When K2SrTa2O7 (I4/mmm) is measured, the optical gap is 3.8 eV (roughly, at an unstated temperature, by diffuse reflectance, on a powder). Within HSE06 hybrid DFT, layered perovskite K2SrTa2O7 is found to have a calculated band-gap energy of 3.61 eV.

Mn2IrPt (I4/mmm, No. 139) was studied in r2SCAN meta-GGA, where its E_form equals -0.56 eV per atom.

Li6CoCl8 (Fm-3m, No. 225) was studied in r²SCAN+U, where its highest magnetic moment on any atom equals 2.68 μB, its saturation magnetization equals 0.00 T and its FM stabilisation energy against the most favourable competing order equals -1 meV per magnetic atom.

RbBiF6 (P63/mmc) was studied in r2SCAN meta-GGA, where its E_form equals -2.37 eV per atom.